DFT results

compound, symmetry, case, theory, remark, result, measured
ScAl5N6, C2/m, -1% uniaxial strain along [010], PBEsol, -, static k value 23, -
TiNbC2, P4/mmm, -, PBE, -, V/N 11 Å³ per atom, -
NaCl-type CdTe, -, -, RPBE, -, V/N 30 Å³ per atom, CdTe (F-43m): volume = 34.01 Å³/atom (diffraction)
MgAgAs-type ScAuSn, -, +1.5% uniaxial strain along [001], PBE, -, total energy per atom referenced to zero strain 1.343 meV atom⁻¹; σ_uniaxial (tensile > 0) 1.238 GPa, -
W2Ti2Si3Ge, Pmm2, +1% biaxial strain in the (010) plane, PBEsol, -, V/N 15 Å³ per atom, -
CdPbO2, P4mm, at 4.5 GPa, rev-vdW-DF2, -, lattice parameter along the a axis 4.225 Å; lattice parameter c 3.559 Å; mass density 9.192 g/cm3; average distance from each atom to its closest neighbor 2.258 Å; shortest bond length from Cd to its first coordination sphere 2.210 Å; longest center-to-vertex distance in the Cd coordination polyhedron 2.210 Å, -
cubic perovskite SrTaO3, Pm-3m, -, PBEsol, -, longitudinal wave speed cL in a polycrystal 6.237 km s⁻¹; S-wave velocity of the polycrystalline material 3.260 km s⁻¹; θD from elastic constants 461.5 K, -
LiRh2As, Fm-3m, at 12 GPa, optB88-vdW, -, N(E) within ~0.2 eV of EF 0.539 states/eV per atom; average Fermi velocity 2.925 10⁵ m/s, -
Al3B5N8, Cm, "+2% uniaxial strain along [100], other dimensions held", r2SCAN, doubtful, hole effective mass mh* harmonically averaged over directions 0.691 mₑ, -
CsCNTe, Pnma, -, PBEsol, -, formation enthalpy -0.2 eV atom⁻¹, -
Pb2SeS, P4/mmm, +1.6% uniaxial strain along [001], PBE, -, total energy per atom referenced to zero strain 2.400 meV atom⁻¹; σ_uniaxial (tensile > 0) 1.673 GPa, -
BaPbO3, Imma, -, MACE-MPA-0 (machine-learned potential), -, formation enthalpy -1.8 eV atom⁻¹, -